- LaOBiTe2 [P4/nmm]: SevenNet-l3i5+D3(BJ) (machine-learned potential) bulk modulus K 52 GPa
- SrNiPt [Imma]: SevenNet-0 (machine-learned potential) bulk modulus K 98 GPa
- WMo5N6 (tungsten molybdenum nitride) [P-3m1]: PET-OMAD-S (machine-learned potential) bulk modulus K 349 GPa
- Li [Fm-3m]: PBEsol+SOC bulk modulus K 14 GPa; vs observed: Li (Im-3m): bulk modulus = 11.55 GPa (isothermal)
- BaAl2TiO6 (barium aluminum titanium oxide) [P21/m]: MACE-MPA-0 (machine-learned potential) bulk modulus K 48 GPa
- intermetallic WNb [Cmmm], lattice fixed to that of WMo: DFT-r2SCAN bulk modulus K 326 GPa
- Ca3PbSe (calcium lead selenide) [Pm-3m], at a pressure of 1 GPa: PET-OMAD-S (machine-learned potential) bulk modulus K 38 GPa
- simple cubic Bi [Pm-3m]: DFT-r2SCAN bulk modulus K 52 GPa; vs observed: Bi (I, R-3m): bulk modulus = 31.5 GPa
- antifluorite Na2S [Fm-3m]: DFT (LDA) bulk modulus K 33 GPa; vs observed: bulk modulus = 49.4 GPa (antifluorite)
- Cs [Im-3m]: r²SCAN+D3(BJ)+SOC bulk modulus K 2 GPa; vs observed: bulk modulus = 2.1 GPa (bcc)
- YSc2InN4 (yttrium scandium indium nitride) [I-4m2]: DFT-PBE bulk modulus K 173 GPa
- LaO (lanthanum oxide) [Fm-3m]: DFT-PBEsol bulk modulus K 141 GPa
- LuScF6 (lutetium scandium fluoride) [P-3m1]: SevenNet-l3i5+D3(BJ) (machine-learned potential) bulk modulus K 98 GPa
- hexagonal WC [P-6m2]: DFT-PBE bulk modulus K 393 GPa; vs observed: bulk modulus = 421 GPa
- W [Im-3m]: DFT (LDA) bulk modulus K 341 GPa; vs observed: bulk modulus = 323.2 GPa (bcc)
- RuNiGe2 (ruthenium nickel germanide) [P21]: SevenNet-0 (machine-learned potential) bulk modulus K 133 GPa
- ScGa2N3 (scandium gallium nitride) [Imm2]: DFT-PBEsol bulk modulus K 170 GPa
- HgS (mercury sulfide) [P63mc], P63mc starting geometry (form 2): PET-OMat-S (machine-learned potential) bulk modulus K 48 GPa; vs observed: HgS (cinnabar, P3121): bulk modulus = 19.4 GPa (powder, compressibility data)
- AlSb [F-43m]: DFT-PBE bulk modulus K 49 GPa; vs observed: bulk modulus = 58 GPa (zincblende)
- Sr2CrCoO6 (strontium chromium cobalt oxide) [P4/mmm]: PET-OMat-S (machine-learned potential) bulk modulus K 127 GPa
- GeSi2C3 [P63mc], lattice fixed to that of SnSi2C3: PET-OMat-S (machine-learned potential) bulk modulus K 115 GPa
- ScYAlN3 (scandium yttrium aluminum nitride) [P3m1]: DFT-r2SCAN bulk modulus K 143 GPa
- MgLa6Al [P4/mmm]: DFT-PBEsol bulk modulus K 38 GPa
- B2 VFe: DFT-r2SCAN (remark: doubtful) bulk modulus K 115 GPa; vs observed: bulk modulus = 176 GPa (ultrasonic pulse-echo)